Simulation summary

AgCuRuF6 (space group P4_2nm) was studied in r2SCAN, where its shortest Ru–F bond length equals 1.93 Å, its shortest Cu–F bond length equals 2.03 Å and its shortest Ag–F bond length equals 2.27 Å.
Within r2SCAN+rVV10, C18H8F16I2N4 (space group P-1) is found to have an enthalpy of formation of -0.68 eV/atom.
Within r2SCAN shifted to the HSE06 gap, SrNdAgS3 (space group C2/m) is found to have a refractive index at 589 nm in a direction 4° from the a axis of 2.57, a principal refractive index at 589 nm (axis nearly normal to the ab plane) of 2.63 and a refractive index nb at 589 nm of 2.65.
Within r2SCAN, ThAu2Al2 (space group P4/nmm) is found to have a per-atom electron population of the occupied Th(6d) states of 2.9, a DOS-weighted average of E − EF over occupied Th 6d states of -2.41 eV, a per-atom electron population of the occupied Th(5f) states of 0.4, a DOS-weighted average of E − EF over occupied Th 5f states of -1.90 eV, a per-atom electron population of the occupied Au(5d) states of 9.5 and a DOS-weighted average of E − EF over occupied Au 5d states of -5.63 eV.
VNi14Sn (space group P4/mmm) was studied in r2SCAN, where its density of states at the Fermi level with spin-orbit coupling equals 1.16 per eV per atom.
Within r2SCAN, Ti3WC4 (space group R-3m) is found to have a shortest Ti–C bond length of 2.15 Å and a shortest W–C bond length of 2.17 Å.
Ba3LuRu2O9 (space group P63/mmc) was studied in r2SCAN, where its per-atom electron population of the occupied Ru(4d) states equals 5.7, its mean energy of the filled ruthenium 4d states measured from the valence band edge equals -4.39 eV, its per-atom electron population of the occupied O(2p) states equals 5.0 and its mean energy of the filled oxygen 2p states measured from the valence band edge equals -3.45 eV.
Within r2SCAN, MnAl5 (space group Pmma) is found to have a G of 49.6 GPa, a modulus of elasticity of 125 GPa, a lateral contraction ratio ν of 0.26, a calculated density of 3.43 g/cm³, an inverse volume compressibility of 84.4 GPa and a universal anisotropy factor AU of 0.49.
Within r2SCAN+rVV10, Sn4BiSbTe2 (space group P2/m) is found to have an absorptive part of the interband relative permittivity at 0.5 eV of 10, an absorptive part of the interband relative permittivity at 0.75 eV of 6.8, an absorptive part of the interband relative permittivity at 1 eV of 35, an absorptive part of the interband relative permittivity at 1.25 eV of 89, an absorptive part of the interband relative permittivity at 1.5 eV of 48 and an absorptive part of the interband relative permittivity at 2 eV of 33.
Within r2SCAN, Mg18Al11 (space group Cm) is found to have a per-atom electron population of the occupied Al(3p) states of 3.1 and a DOS-weighted average of E − EF over occupied Al 3p states of -3.14 eV.
Hf2RuGe2 (space group P4/mbm) was studied in r2SCAN, where its density of states at the Fermi level with spin-orbit coupling equals 0.27 per eV per atom.
Within r2SCAN, CsLuCr2O8 (space group P-3m1) is found to have a CBM effective mass of 2.00 m_e.
Within r2SCAN+U+rVV10, MnIn2Cl2F2 (space group C2/m) is found to have a formation energy relative to the convex hull of 28 meV per atom and a calculated density of 4.35 g/cm³.
Within r2SCAN, Au3Sn (space group I4/mmm) is found to have a mean atomic volume of 19.0 Å^3/atom.
Within r2SCAN, LaCuPF (space group P4/nmm) is found to have a G of 61.3 GPa, a modulus of elasticity of 156 GPa, a lateral contraction ratio ν of 0.27, a calculated density of 6.36 g/cm³, an inverse volume compressibility of 112 GPa and a universal anisotropy factor AU of 0.27.
Within r2SCAN, Ni5InAs (space group P4/mmm) is found to have an incompressibility of 175 GPa.
RbBBr4 (space group Cmcm) was studied in r2SCAN+rVV10, where its formation energy relative to the convex hull equals 14 meV per atom, its cohesion energy equals 3.24 eV/atom and its calculated density equals 3.49 g/cm³.
rutile-like manganese dicyanamide was studied in r2SCAN, where its shortest C–N bond length equals 1.16 Å and its shortest Mn–N bond length equals 2.16 Å.
Within r2SCAN+U, Cr2VO5 (space group I4_1/amd) is found to have a CBM effective mass of 1.50 m_e.
Within r2SCAN, cadmium metagermanate ilmenite (space group R-3) is found to have a CBM effective mass of 0.23 m_e.
Within r2SCAN, BaIrH5 (space group Pna2_1) is found to have a shortest Ir–H bond length of 1.62 Å and a shortest Ba–H bond length of 2.64 Å.
Sn3(AsO4)F3 (space group R3) was studied in r2SCAN, where its elastic constant C11 equals 27.6 GPa, its elastic constant C12 equals 6.5 GPa, its elastic constant C13 equals 5.8 GPa, its elastic constant C33 equals 49.3 GPa, its elastic constant C44 equals 12.3 GPa and its elastic constant C14 equals 3.3 GPa.
Within r2SCAN, HoWO4Br (space group P-1) is found to have an enthalpy of formation of -2.76 eV/atom.
Within r2SCAN, LaPd2Cu (space group R-3m) is found to have an optical absorption per unit volume of a small spherical particle in water between 400 and 700 nm of 17 μm²/μm³ and an optical absorption per unit volume of a small spherical particle in water between 700 and 1350 nm of 6.5 μm²/μm³.
Fr2Ni3S4 (space group Fmmm) was studied in r2SCAN+rVV10, where its E(VB) − E(VB−1) equals 0.02 eV.
Within r2SCAN, Pt5SnGe (space group P4/mmm) is found to have a shortest Pt–Ge bond length of 2.52 Å and a shortest Pt–Sn bond length of 2.84 Å.
KNp(SO4)2 (space group P-1) was studied in r2SCAN, where its Np spin moment magnitude (with SOC) equals 3.43 Bohr magnetons and its total ms (with SOC) equals 3.89 μB per formula unit.
Within r2SCAN, Cs3LaNb2O8 (space group P-3m1) is found to have a per-atom electron population of the occupied Cs(5p) states of 5.9, a mean energy of the filled cesium 5p states measured from the valence band edge of -6.34 eV, a per-atom electron population of the occupied La(5d) states of 1.1, a mean energy of the filled lanthanum 5d states measured from the valence band edge of -2.03 eV, a per-atom electron population of the occupied La(4f) states of 0.2 and a mean energy of the filled lanthanum 4f states measured from the valence band edge of -1.14 eV.
ScVIr2Sb2 (space group Pmn2_1) was studied in r2SCAN shifted to the HSE06 gap, where its refractive index na at 589 nm equals 5.70, its refractive index nb at 589 nm equals 5.37 and its real part of the refractive index for E ∥ c at 589 nm equals 5.56.
Within r2SCAN, HfTa4Ru5 (space group P4/mmm) is found to have a free-carrier plasma frequency of 4.80 eV, an rms band velocity at the Fermi level of 4.61 ×10⁵ m/s, a resistivity–mean free path product (ρλ) of 11.0 ×10⁻¹⁶ Ω m², a lowest free-carrier plasma energy of 3.76 eV, a largest principal plasma frequency of 5.24 eV and a ρ0λ along the best axis of 9.56 ×10⁻¹⁶ Ω m².
Within r2SCAN, cobalt distannide (CoSn2) (space group Fm-3m) is found to have a mean atomic volume of 19.3 Å^3/atom. In the lab, CoSn2 (I4/mcm) shows a volume of 18.42 Å³/atom (diffraction).
Within r2SCAN, Ce3B2N4 (space group Immm) is found to have a per-atom electron population of the occupied Ce(5d) states of 1.6, a DOS-weighted average of E − EF over occupied Ce 5d states of -3.77 eV, a per-atom electron population of the occupied Ce(4f) states of 1.1, a DOS-weighted average of E − EF over occupied Ce 4f states of -0.99 eV, a per-atom electron population of the occupied B(2p) states of 1.6 and a DOS-weighted average of E − EF over occupied B 2p states of -4.89 eV.